{"compound": "SnPdCuAu", "space_group": "Ama2, No. 40", "method": "vdW-DF-cx", "density of states within about 0.2 eV of the Fermi energy [states/eV per atom]": 0.376}
{"compound": "Co3Si", "space_group": "P6_3/mmc, No. 194", "system": "+1% [0001] uniaxial strain", "method": "WC", "density of states within about 0.2 eV of the Fermi energy [states/eV per atom]": 1.107}
{"compound": "CsRbBrI", "space_group": "P4/mmm", "system": "-1% uniaxial strain along [100]", "method": "PET-OMAD-S (machine-learned potential)", "remark": "without LO-TO splitting", "highest-frequency Γ mode without LO–TO splitting [cm-1]": 83}
{"compound": "CoZnC4N4Se4", "space_group": "I-4, No. 82", "method": "MACE-MPA-0 (machine-learned potential)", "wavenumber of the lowest-lying optical phonon at the Brillouin zone centre (negative if imaginary) [cm-1]": 32.49}
{"compound": "Mo3Nb2", "space_group": "R-3m, No. 166", "method": "r2SCAN meta-GGA", "mass per unit volume [g/cm^3]": 9.538, "avg. NN distance rNN [angstrom]": 2.748, "cell parameter a [angstrom]": 4.524, "unit-cell parameter c [angstrom]": 13.96, "average distance from the Nb site to its 14 nearest neighbors [angstrom]": 2.961}
{"compound": "C7H4Cl2O", "space_group": "P21", "method": "HISS", "calculated energy band gap [eV]": 4.2}
{"compound": "CrBrI2", "space_group": "Ama2, No. 40", "method": "r2SCAN+rVV10", "remark": "not the ground state", "calculated energy band gap [eV]": 1.1}
{"compound": "hafnium nitride", "space_group": "P6_3/mmc, No. 194", "system": "-2.25% [0001] uniaxial strain", "method": "GW (G0W0@PBE)", "density of states within about 0.2 eV of the Fermi energy [states/eV per atom]": 0.213}
{"compound": "Co3FeSi2", "space_group": "C2/m, No. 12", "system": "at 2.5 GPa", "method": "DFT (PBEsol)", "volume [Å³/atom]": 10}
{"compound": "Cd4S3Se", "space_group": "Pc", "method": "HSE06 hybrid DFT", "ΔE relative to the Pmn21 configuration [meV atom⁻¹]": 1.144}
{"compound": "V3TiO8", "space_group": "Pm, No. 6", "method": "HSEsol", "net magnetization [μB/atom]": 0.2}
{"compound": "platinum pernitride", "space_group": "Pa-3, No. 205", "system": "+1.5% [001] uniaxial strain", "method": "DFT (PBEsol)", "remark": "doubtful", "CBM effective mass [m0]": 0.57}
{"compound": "BiFe2SbO8", "space_group": "Immm, No. 71", "method": "r2SCAN meta-GGA", "maximum local spin moment [μ_B]": 4.046}
{"compound": "Ti2PSe2", "space_group": "R-3m, No. 166", "method": "rev-vdW-DF2", "calculated energy band gap [eV]": 0.0}
{"compound": "strontium nickel niobate", "space_group": "P-3m1, No. 164", "method": "r2SCAN meta-GGA", "mass per unit volume [g/cm^3]": 5.663, "avg. NN distance rNN [angstrom]": 2.129, "cell parameter a [angstrom]": 5.640, "unit-cell parameter c [angstrom]": 6.933, "average distance from the Nb site to its 6 nearest neighbors [angstrom]": 1.983}
{"compound": "Ge6Si5C3", "space_group": "Cm, No. 8", "system": "+2% [001] uniaxial strain", "method": "r2SCAN meta-GGA", "density of states within about 0.4 eV of the Fermi energy [states/eV per atom]": 0.062, "E_strain [meV atom⁻¹]": 3.438, "σ_uniaxial (tensile > 0) [GPa]": 3.392}
{"compound": "PtFe3", "space_group": "Immm, No. 71", "method": "DFT (PBEsol)", "cell parameter a [angstrom]": 2.873, "b-axis lattice constant [angstrom]": 4.186, "unit-cell parameter c [angstrom]": 8.257, "mass per unit volume [g/cm^3]": 12.13, "avg. NN distance rNN [angstrom]": 2.464}
{"compound": "carbon disulfide", "space_group": "Cmce, No. 64", "system": "at 4 GPa", "method": "PET-OMAD-S+D3(BJ) (machine-learned potential)", "remark": "without LO-TO splitting", "highest-frequency Γ mode without LO–TO splitting [cm-1]": 1556, "expt.": "CS2 (Cmce) at ambient pressure: highest zone-centre phonon = 1530 cm⁻¹ (ATR infrared)"}
{"compound": "Cu2SrGeSe4", "space_group": "P3_221, No. 154", "method": "WC", "CBM effective mass [m0]": 0.07}
{"compound": "PdPt3Fe4", "space_group": "C2/m, No. 12", "method": "HSE06 hybrid DFT", "net magnetization [μB/atom]": 1.8}
{"compound": "MgCdZn4O6", "space_group": "P3", "system": "+1.5% biaxial strain in the (0001) plane", "method": "LMBJ", "calculated min. direct gap [eV]": 2.837}
{"compound": "InLa2Te", "space_group": "Cmcm, No. 63", "method": "HSE06 hybrid DFT", "remark": "doubtful: it includes the strain energy of another functional's geometry", "ΔHf [eV/atom]": -1.3}
{"compound": "TaSnTiS6", "space_group": "P3m1, No. 156", "system": "keeping the TiSnTaSe6 lattice", "method": "r2SCAN+D3(BJ)", "avg. NN distance rNN [angstrom]": 2.520, "average distance from the S site to its 3 nearest neighbors [angstrom]": 2.521}
{"compound": "Ni3Pb", "space_group": "Pm-3m", "method": "r2SCAN meta-GGA", "volume [Å³/atom]": 13}